Pt5Ga3 [Pbam] | LDA (VWN) | calculated band gap 0.00 eV
Sc4SbTe3 [No. 139], (100) surface plane, 8.7 Å thick layer | r2SCAN | surface energy 0.42 J m⁻²
CaPd2Ga3 [No. 191] | HISS | electronic DOS in a window of about ±0.4 eV centered on the Fermi energy 0.332 states/eV per atom
MgHg3Te4 [R3m] | r2SCAN | atomic volume 35.1 A^3/atom
MgFeCr4O8 [No. 44], V_Cr⁰ (site 2 of 2), 28-atom supercell, referenced to the pure elements | PBEsol (remark: doubtful) | ΔE_f 2.63 eV
Ca2Ag [No. 139], (100) surface plane, 9.2 Å thick layer | HISS (remark: doubtful: it includes the strain energy of another functional's geometry) | surface energy 0.67 J m⁻²
YScGe2 [No. 26] | PBEsol | electronic DOS in a window of about ±0.4 eV centered on the Fermi energy 0.504 states/eV per atom
RhCo5Ni4 [No. 1], Cu_Ni (site 2 of 4), 1-in-12 replacement | r2SCAN | electronic DOS in a window of about ±0.4 eV centered on the Fermi energy 0.957 states/eV per atom | spin polarization P close to the Fermi level -69.57 % | total spin moment per cell 38.83 Bohr magnetons | maximum local spin moment 2.013 Bohr magnetons
Ga4NP2As [No. 115], Si_As, 1-in-4 replacement | MS1 (remark: doubtful) | total spin moment per cell 0.333 Bohr magnetons | maximum local spin moment 0.053 Bohr magnetons
MgLi2SiSe3S [No. 8] | PET-OMat-S (machine-learned potential) | incompressibility 37 GPa
CuIn [No. 194], Cu_In⁰, copper-rich, 24 atoms/cell | optB88-vdW (remark: doubtful: it includes the strain energy of another functional's geometry) | ΔE_f 0.40 eV
Ti2VSi3 [No. 38] | PET-MAD-S 1.6 (machine-learned potential) | formation energy -0.53 eV atom⁻¹
NaAsS2 [No. 15], (001) surface plane, 5.5 Å thick layer | r2SCAN | calculated band gap 1.46 eV; vs observed: bulk NaAsS2 (P21/c): band gap = 2.23 eV
Y3Au2Ga [No. 123], Sc_Y (next to 4 Au and 4 Ga), 1-in-12 replacement | r²SCAN+D3(BJ) | electronic DOS in a window of about ±0.4 eV centered on the Fermi energy 0.552 states/eV per atom
Mg4Sc5Au [No. 123], V_Au⁰, 40-atom supercell, referenced to the pure elements | PBEsol | ΔE_f 2.65 eV
Sr2ScO3Cl [No. 129], (100) surface plane, 8.1 Å thick layer | HSE06 | calculated band gap 4.46 eV